Computed values

beta-Mn2V2O7 (space group C2/m), (110) surface, 15.3 Å film by GGA-PBE => electron affinity 4.9 eV [measured: Mn2V2O7 (phase not stated): electron affinity 3.9 eV (intrinsically n-doped film, UPS and optical gap)]
Ta3Nb2C5 (space group C2/m, No. 12) by WC => density of states within about 0.4 eV of the Fermi level 0.327 states/eV per atom
BaSrZnTeO6 (space group F-43m) by GGA-PBEsol (remark: doubtful: the cell and its end members may not have kept one structure) => energy of mixing from Ba2ZnTeO6 and Sr2ZnTeO6 in the Fm-3m structure 6.428 meV/atom
InGa2AlSe6 (space group R3, No. 146), v_{Ga} (q = 0) center (site 2 of 2), pure-element reservoirs, 30-atom supercell by PBE+D3 (remark: doubtful: it includes the strain energy of another functional's geometry) => formation energy 3.4 eV
trititanium pentoxide, slab cut parallel to the (001) plane, thickness ~10 Å, W replacing the outermost Ti atoms by GGA-PBEsol => mean distance to the nearest neighbour 1.881 Å, height between the outermost atoms 8.541 Å, distance from a replaced site to the nearest atom of the rest of the film 1.808 Å
1T-hafnium disulphide, two-dimensional structure, 1-layer by GLLB-SC => theoretical smallest direct gap 3.263 eV
cubic perovskite BaMoO3, Ba_{Mo} (q = 0) center, supercell of 35 atoms by r²SCAN => density of states within about 0.4 eV of the Fermi level 0.329 states/eV per atom
CaPd2Si2 (space group I4/mmm, No. 139), Ge_{Si} center, 1 of 10 replaced by MACE-MPA-0 (machine-learned potential) => substitution energy 0.1 eV
quartz (silicon dioxide) (space group P3_121, No. 152), N_{O} center, 1 of 18 replaced by WC (remark: doubtful: it includes the strain energy of another functional's geometry) => substitution energy 4.8 eV
rhombohedral BiI3 (space group R-3), sheet, 2 layers by HSE => theoretical smallest direct gap 3.156 eV [measured: bulk BiI3 (R-3): smallest direct gap 1.96 eV (single crystal, spectroscopic ellipsometry)]
InGaBAs3 (space group P3m1), (11-20) surface, 5.8 Å film by PET-OMAD-S (machine-learned potential) => surface energy 0.3 J/m2
YSc2Al2N5 (space group C2/m, No. 12) by GGA-PBEsol => electron effective mass 0.31 m_e
TiSnS2Se2 (space group P2/m, No. 10), two-dimensional structure, number of layers: 2 by r2SCAN+rVV10 => theoretical band gap 0.0 eV
Zr3Cu4Si2 (space group P-62m, No. 189) by GGA-PBEsol => lattice constant a 6.302 Å, lattice constant c 3.957 Å, density 7.125 g/cm³, mean distance to the nearest neighbour 2.490 Å, mean distance from Cu to its 9 nearest neighbours 2.643 Å [measured: a = 6.372, c = 3.98 Å (diffraction)]
3C-silicon carbide (110) surface (space group F-43m, No. 216), 4.6 Å thick hydrogen-passivated film by PBE+D3(BJ) => electron affinity 2.6 eV
r-BN (space group R3m), neutral N vacancy, 32-atom cell by LDA => theoretical widest gap near the Fermi level 2.498 eV, theoretical gap between filled and empty levels 0.000 eV [measured: undoped BN (3-layer polytype, R3m): optical gap 5.95 eV (8 K, micro-photoluminescence)]
GeHfO4 (space group P6_3mc, No. 186), Ge_{Hf} (q = 0) center, pure-element reservoirs, 36-atom supercell by LAK (remark: doubtful: it includes the strain energy of another functional's geometry) => formation energy 6.2 eV
KO3Br (space group R3m), neutral Br interstitial, 45-atom cell by r2SCAN0 (remark: doubtful) => theoretical widest gap near the Fermi level 3.439 eV
RhPtO4 (space group Cmmm, No. 65) by GGA-PBEsol => density of states within about 0.2 eV of the Fermi level 0.649 states/eV per atom
WGeSi (space group C2/m, No. 12) by PET-OMAD-S (machine-learned potential) => bulk modulus 201 GPa
Sc6YGaN8 (space group P-1, No. 2) by SevenNet-0 (machine-learned potential) => volume 12 Å³/atom
pyrochlore cadmium pyroantimonate, v_{Sb} (q = 0) center, pure-element reservoirs, 44-atom supercell by r²SCAN (remark: doubtful: it includes the strain energy of another functional's geometry) => formation energy 13.8 eV
ε-indium monoselenide (space group P-6m2, No. 187), two-dimensional structure, number of layers: 3 by LDA => electron effective mass 0.13 m_e
Ga3Te2Se (space group Cm, No. 8), two-dimensional structure, 1-layer by PBE+D3(BJ) => cleavage energy 0.3 J/m2